Calculated properties

We ran PW91 on LaSi6 [Cmcm] and found that its D(E) averaged from about 0.4 eV below to about 0.4 eV above E$_F$ is 0.427 states/eV per atom. We ran PET-OMat-S (machine-learned potential) on VCo3N [Pm-3m] (+1.5% biaxial strain in the (001) plane) and found that its volume is 11 A^3/atom. When GaN is calculated with LDA, the volume is 11 A^3/atom. In the lab, GaN (P63mc) shows a volume of 11.52 Å³/atom (diffraction). When TiVO4 [Cmmm] (-2.4% biaxial strain in the (100) plane) is calculated with PBE, the D(E) averaged from about 0.2 eV below to about 0.2 eV above E$_F$ is 0.422 states/eV per atom, the electron spin polarization in an energy window around E$_F$ is 98.79 % and the maximum spin magnetic moment on a single atom is 1.061 Bohr magnetons.